DFT results

Crystal; Symmetry; System; Theory; Remark; Result; measured
TiHfSO; #156; -; LDA; without LO-TO splitting; top zone-centre optical mode 412 1/cm; -
Ge2Bi2STe4; #160; -; rev-vdW-DF2; -; "unit cell dimension a 4.209 Å; unit-cell edge length c 53.00 Å; ρ_calc 6.772 g/cm3; average distance from each atom to its closest neighbor 2.926 Å"; -
Zr3Ti2N5; C2/m; +2.25% shear strain between [001] and [010]; MACE-MPA-0 (machine-learned potential); -; "strain energy per atom 2.446 meV per atom; shearing stress 3.104 GPa"; -
cubic NbSrO3; -; (001)-plane biaxial strain: -2.25%, cell clamped out of plane; GGA-PBE; -; "strain energy per atom 19.35 meV per atom; average of the two in-plane principal stresses (tension taken as positive) -10.86 GPa"; -
Sn2LuKO6; #38; -; SCAN; -; calculated direct band gap 2.410 eV; -
Ba2TiSiO6; Fm-3m; -; r2SCAN+D3(BJ); doubtful; conduction-band effective mass 1.33 m_0; -
B2 ruthenium aluminide; #221; -; r²SCAN; -; bulk modulus B 224 GPa; bulk modulus = 208 GPa (polycrystal, experimental column of Table 8)
ordered Ge1.5Sn1.5N4; #9; -; SevenNet-0 (machine-learned potential); -; lowest zone-center optical phonon frequency (negative if imaginary) 66.17 1/cm; -
Zn2Mg2S3Se; #156; -1.6% (0001) biaxial strain; GGA-PBEsol; -; static dielectric constant 8.0; -
Pb2RbCsCl6; #123; -; HSE06@PBE; -; calculated direct band gap 2.506 eV; -
BiRbK2Br6; #225; -; optB86b-vdW; -; calculated bandgap 3.41 eV; -
Si2GeSn; Cm; -; GGA-PBE; -; calculated bandgap 0.00 eV; -
ordered Ge0.5Si0.5O2; #173; -3% (0001) biaxial strain; SCAN; -; calculated direct band gap 4.970 eV; -
CrInO3; #161; +2% (10-10) biaxial strain; GGA-PBEsol; -; magnetic moment 0.60 μB/atom; -
SnPb2S3; #164; -; GGA-PBE; -; "elastic constant C44 43.43 GPa; isotropic Poisson ratio (VRH) 0.257; longitudinal sound speed in the polycrystalline material 3.771 km/s; transverse acoustic velocity v_T in polycrystalline form 2.156 km/s; elastic Debye temperature θ_D 239.4 K"; -
zirconium ditelluride (ZrTe2); -; nanosheet, strained -0.75% along both in-plane axes; PET-OMAD-S (machine-learned potential); -; "strain energy per atom 0.741 meV per atom; mean in-plane stress (σ_xx + σ_yy)/2 (negative in compression) -0.386 N/m"; -